{"formula": "TaVS4", "sg": "No. 187", "case": "Nb(Ta) defect, 1 in 4", "xc": "PBE+D3(BJ)", "a [Å]": 3.234, "c-axis length [Å]": 11.76, "⟨dNN⟩ (dopant site, 6-fold coordination) [Å]": 2.455, "volume change per atom [%]": -0.275}
{"formula": "NaSnN", "sg": "No. 186", "case": "Sb(Sn) defect, 25% Sb", "xc": "GGA-PBE", "remark": "doubtful", "net spin magnetic moment per cell [μB]": 0.149, "largest single-site spin moment (m_max) [μB]": 0.052}
{"formula": "InGaAl2Sb4", "sg": "Cm", "case": "(010) surface, 6.6 Å film", "xc": "r²SCAN", "calculated Eg [eV]": 0.31}
{"formula": "ordered SnS1.5Se0.5", "sg": "No. 8", "xc": "r²SCAN+D3(BJ)", "hole effective mass (harmonic mean over directions) [m_e]": 0.600}
{"formula": "4H-ZnS(11-20)", "sg": "No. 186", "case": "3.8 Å film", "xc": "r²SCAN", "E_vac − E_VBM [eV]": 6.42, "observed": "ZnS (phase not stated): ionisation energy = 7.5 eV"}
{"formula": "wurtzite InSb", "sg": "P63mc", "case": "(11-20) surface, 4.7 Å film", "xc": "GGA-PBEsol", "E_vac − E_VBM [eV]": 4.93, "observed": "InSb (F-43m): ionisation energy = 4.8 eV (photoemission threshold)"}
{"formula": "ordered GeTe0.5Se0.5", "case": "freestanding sheet", "xc": "HSE06@PBE", "calculated Eg [eV]": 1.37}
{"formula": "wurtzite CdSe", "case": "P(Se) defect, 1 in 18", "xc": "HSE", "remark": "doubtful", "net spin magnetic moment per cell [μB]": 1}
{"formula": "MnP-type PtGe(100)", "case": "8.6 Å film", "xc": "GGA-PBEsol", "remark": "doubtful", "density of states N(E) averaged over approximately EF ± 0.2 eV [states/eV per atom]": 0.409}
{"formula": "Ruddlesden–Popper LiLaTiO4(100)", "case": "9.4 Å film", "xc": "DFT-LDA", "remark": "doubtful: it includes the strain energy of another functional's geometry", "surface energy σ [J/m^2]": 1.11}
{"formula": "CaMgS2(10-10)", "sg": "No. 166", "case": "6.7 Å film", "xc": "DFT-LDA", "electron affinity [eV]": 3.26}
{"formula": "ZrPtSi2", "sg": "Pmn21", "case": "(100) surface, 8.1 Å film", "xc": "r²SCAN", "vacuum work function [eV]": 4.15}
{"formula": "alpha-TeI", "sg": "No. 2", "case": "freestanding sheet, 1 layer", "xc": "PBE+D3(BJ)", "electron affinity [eV]": 4.56}
{"formula": "ordered In0.5Al0.5Sb(11-20)", "sg": "No. 160", "case": "11.2 Å film", "xc": "MS2", "remark": "doubtful: it includes the strain energy of another functional's geometry", "surface energy σ [J/m^2]": 0.55}
{"formula": "BaHfTe3", "sg": "Pnma", "case": "(100) surface, 12.0 Å film", "xc": "PBE0@PBE", "calculated Eg [eV]": 2.02}
{"formula": "ordered Ge0.5Si0.5O2", "sg": "No. 14", "case": "V(O)^{0} defect (next to 2 Ge and 1 Si), 36-atom cell, from the pure elements", "xc": "SevenNet-l3i5 (machine-learned potential)", "formation energy E_f [eV]": 4.52}
{"formula": "ordered Sn0.3Si0.2Ge0.5", "sg": "No. 160", "xc": "PET-MAD-S 1.6 (machine-learned potential)", "formation energy [eV atom⁻¹]": 0.08}
{"formula": "α-Ta2C", "sg": "No. 164", "case": "V(C)^{0} defect, under -1.5% of biaxial strain in the (0001) plane, 27-atom cell, C-rich", "xc": "PET-OMAD-S (machine-learned potential)", "formation energy E_f [eV]": 2.42}
{"formula": "MgCdZnO3", "sg": "No. 44", "xc": "GGA-PBEsol", "arithmetic mean of the Voigt and Reuss shear moduli [GPa]": 29.99, "Hill Young's modulus EH [GPa]": 83.18, "Poisson's ratio νH in the Hill approximation": 0.387, "speed of sound (longitudinal, polycrystalline) [km/s]": 5.554, "polycrystalline transverse sound velocity [km/s]": 2.387}
{"formula": "K2PdCl6(111)", "sg": "No. 225", "case": "17.2 Å film", "xc": "r²SCAN", "calculated minimum vertical band gap [eV]": 1.475}
{"formula": "GeSi2N4", "sg": "No. 122", "case": "vanadium dopant on a Ge site, 1 in 4", "xc": "GGA-PBE", "substitution energy [eV]": -0.73}
{"formula": "Nb2CN", "sg": "R-3m", "case": "neutral N vacancy, 28-atom cell", "xc": "r²SCAN", "density of states N(E) averaged over approximately EF ± 0.4 eV [states/eV per atom]": 0.317}
{"formula": "ordered MgSn0.5Si0.5N2(100)", "sg": "No. 82", "case": "4.7 Å film", "xc": "GGA-PBEsol", "E_vac − E_VBM [eV]": 4.44}
{"formula": "ScCuS2", "sg": "P3m1", "case": "(11-20) surface, 9.4 Å film", "xc": "HSE", "calculated Eg [eV]": 2.15, "observed": "bulk ScCuS2 (P3m1): band gap = 1.8 eV (optical absorption)"}